Ba2LaCu3O6 in P4/mmm, tetragonal, in the Ba2LaAg3O6 lattice / PBE / largest spin moment on one atom: 0.000 μB
thortveitite-type copper(II) diphosphate / r²SCAN / largest spin moment on one atom: 0.726 μB
Ni3Cu4 in C2/m, monoclinic, +1% strain applied along the [010] axis / PBEsol / largest spin moment on one atom: 0.107 μB / energy relative to the unstrained cell: 0.565 meV/atom / uniaxial stress, positive in tension: 1.899 GPa
Gd3CuSnS7 in P63 / PBE+U / largest spin moment on one atom: 6.860 μB
Mn7Rh2AgO12 in C2, monoclinic / PBE+U / largest spin moment on one atom: 4.600 μB
LiFeSb2O7 in C2, monoclinic / PBE+U / largest spin moment on one atom: 4.300 μB
InBiCr2O6 in R3, rhombohedral / PBE / largest spin moment on one atom: 2.442 μB / hole mass (harmonic mean over directions): 1.612 m_e
CaRuO2Se in P4/mmm, tetragonal, under 5 GPa pressure / LDA (remark: doubtful) / largest spin moment on one atom: 0.000 μB
HfVFe4 in P63/mmc / PBE / largest spin moment on one atom: 1.870 μB
Mg4RhNi6P6 in Im-3m, cubic / PBE / largest spin moment on one atom: 0.000 μB
chromium antimony trisulfide, isolated sheet, biaxially strained in plane by +2.4% / HSE03 / largest spin moment on one atom: 3.289 μB
nickel hexathiohypodiphosphate in C2/m, monoclinic, +1% strain applied along the [100] axis / PBE+D3(BJ) / largest spin moment on one atom: 1.083 μB / energy relative to the unstrained cell: 0.698 meV/atom / uniaxial stress, positive in tension: 1.361 GPa [observed: unstrained NiPS3 (monoclinic layered honeycomb, C2/m): ordered moment = 1.05 μB (for Ni, quoted from earlier experiment)]
cobaltous chloride, isolated sheet, biaxially strained in plane by +2.4% / LDA (VWN)+U / largest spin moment on one atom: 2.654 μB
HfCoAl in Amm2, orthorhombic / PBE / largest spin moment on one atom: 0.000 μB
RbNiCl3 in P63/mmc / PBEsol+U / largest spin moment on one atom: 1.637 μB [observed: ordered moment = 1.5 μB (hexagonal, for Ni, 4.2 K)]
VAlO3 in Pnma / PBE / largest spin moment on one atom: 2.213 μB
α-chromium sesquioxide, biaxial ε_∥ = +0.5%, (11-20) plane / PBEsol / largest spin moment on one atom: 2.527 μB / energy relative to the unstrained cell: 0.425 meV/atom / mean in-plane stress, positive in tension: 1.723 GPa [observed: unstrained Cr2O3 (corundum, R-3c): ordered moment = 2.8 μB (for Cr, neutron diffraction)]
Ba2CrAlO5 in Imma, orthorhombic / PBE+U / largest spin moment on one atom: 2.930 μB
Mg2Co2Nb2O9 in P-3c1 / PBE+U / largest spin moment on one atom: 2.720 μB
Zr2VRe3 in P6_3/mmc, hexagonal / PBE / largest spin moment on one atom: 0.000 μB
CrCl2 in Pnn2 / LDA / largest spin moment on one atom: 3.370 μB [observed: CrCl2 (Pnnm): ordered moment = 3.68 μB (for Cr, 4.2 K)]
NaMnH3 in Pm-3m, cubic / r²SCAN (remark: not the ground state) / largest spin moment on one atom: 4.073 μB
MgNiTi2O6 in R3, at 7.5 GPa / PBEsol / largest spin moment on one atom: 1.469 μB
MgFeF4 in Cmmm, orthorhombic, -1.5% strain applied along the [001] axis / PBE / largest spin moment on one atom: 3.700 μB